NbNi4P2 (space group P42/mnm), (001) surface, 5.3 Å film by r²SCAN => surface energy 2.2 J/m2
AgSbS (space group Pnma, #62), (100) face, 18.5 Å film by HSE12s+SOC => electron affinity 4.2 eV
MnPt5 (space group C2/m, #12), Mn_Pt^0 defect (site 3 of 3), 36-atom cell, Mn-rich by MACE-MPA-0 (machine-learned potential) => E_f -1.0 eV
Ni3Cu5 (space group Cmmm, #65) by HSEsol => calculated electronic band gap 0.0 eV
Zr2TaRh (space group P4/mmm, #123), W_Ta defect, 1 in 8 by BEEF-vdW (remark: doubtful: it includes the strain energy of another functional's geometry) => ΔE_sub 0.1 eV
Ga5PSb4 (space group Imm2, #44), (010) face, 10.6 Å film by LDA => electron affinity 4.3 eV
ScPd3Au3 (space group R-3, #148), (0001) face, 9.3 Å film by r²SCAN => average distance from each atom to its closest neighbor 2.733 angstrom, z_max − z_min of the slab's atomic positions 7.115 angstrom, minimum interatomic distance 2.676 angstrom
hafnia (HfO2) (space group C2/m, #12), (100) face, 5.2 Å film by PET-OMAD-S (machine-learned potential) => surface energy 1.1 J/m2
TaNi7As2 (space group I4/mmm, #139) by MACE-MPA-0 (machine-learned potential) => lowest optical-branch frequency at the BZ center (negative for an imaginary mode) 81.47 cm^-1
diiron carbide (Fe2C) (space group Pbcm, #57), (010) face, 9.7 Å film by r²SCAN => surface energy 2.8 J/m2
Ag3NO3Se (space group R3c, #161), Au_Ag defect, 1 in 12 by r2SCAN+rVV10 => ΔE_sub 0.4 eV
Ta4VMoC4 (space group P-1, #2), Sc_Ta defect (site 2 of 2), 1 in 12 by r²SCAN => ΔE_sub -0.3 eV
Rb3HCl2 (space group P-3m1, #164) by GGA-PBEsol => formation energy per atom -1.4 eV atom⁻¹
ZrPd2Au (space group I4/mmm), (100) surface, 6.0 Å film by r²SCAN => surface energy 2.0 J/m2
Sr2Zn2As3 (space group C2/m, #12) by HSEsol+SOC => calculated maximum bandgap in the neighbourhood of the Fermi energy 0.616 eV, calculated HOMO-LUMO gap 0.616 eV
PtPdNi6 (space group P4/mmm), Co substituting for Pd, 1 in 4 by r²SCAN => ΔE_sub -0.1 eV
Hf2NbCN2 (space group I4mm), Ti substituting for Hf (next to 4 C and 2 N), 1 in 10 by HISS => electronic DOS in a window of about ±0.4 eV centered on the Fermi energy 0.251 states/eV per atom
Pt5S4Se3Te3 (space group P3m1, #156), Te_i^0 defect, 45-atom cell by rVV10 => electronic DOS in a window of about ±0.4 eV centered on the Fermi energy 0.326 states/eV per atom
Hg2SiGeS2 (space group Pc) by GGA-PBEsol => E_mix (ref. HgGeS and HgSiS, both Pmn21) -3.684 meV/atom
HfCu2 (space group P6/mmm, #191), (11-20) face, 6.3 Å film by HSE06 => electronic DOS in a window of about ±0.2 eV centered on the Fermi energy 0.737 states/eV per atom
AlB2-type scandium diboride, C_B defect, 1 in 16 by AM05 (remark: doubtful: it includes the strain energy of another functional's geometry) => ΔE_sub 0.4 eV
BaTeI (space group Immm, #71), (010) face, 13.0 Å film by EV93 => calculated Eg^dir 1.624 eV
RaSrHfSnO6 (space group F-43m), Ba substituting for Ra, 1 in 4 by TM (remark: doubtful: it includes the strain energy of another functional's geometry) => ΔE_sub -0.5 eV
Ta2NbWC4 (space group R3m), (11-20) surface, 4.7 Å film by GGA-PBEsol => electronic DOS in a window of about ±0.2 eV centered on the Fermi energy 0.565 states/eV per atom
Fe8N, slab cut parallel to the (101) plane, about 8 Å thick, with Mn for the outermost Fe by HSE06 => magnetic moment per atom 2.7 Bohr magnetons per atom
Fe2Co3 (space group I4/mmm, #139), Ir_Co defect (8-fold site), 1 in 15 by GGA-PBEsol => electronic DOS in a window of about ±0.4 eV centered on the Fermi energy 0.883 states/eV per atom, spin polarization near the Fermi level -55.01 %, M_tot per cell 51.51 Bohr magnetons, largest atomic spin magnetic moment 2.740 Bohr magnetons
potassium cyanide (KCN) (space group Cc, #9), (010) face, 6.5 Å film by GGA-PBEsol => electron affinity 0.9 eV
Ga2Al3PAs4 (space group R3m), neutral As-on-P antisite, 70-atom cell, from the pure elements by WC (remark: doubtful: it includes the strain energy of another functional's geometry) => E_f 0.1 eV
CdZn2SeTe2 (space group I-4m2), (100) surface, 6.4 Å film by PBEsol+D3 => VBM depth below vacuum 5.2 eV
Mo3Ru5 (space group P-6m2, #187), (11-20) face, 5.5 Å film by HISS => workfunction 4.5 eV
chalcopyrite magnesium silicon arsenide by HSE06 => calculated maximum bandgap in the neighbourhood of the Fermi energy 1.839 eV, calculated HOMO-LUMO gap 1.839 eV [experimental value: optical gap = 1.83 eV (at an unstated temperature)]
EuFe2Si2 (space group I4/mmm, #139), (101) face, 7.3 Å film by GGA-PBEsol => workfunction 4.6 eV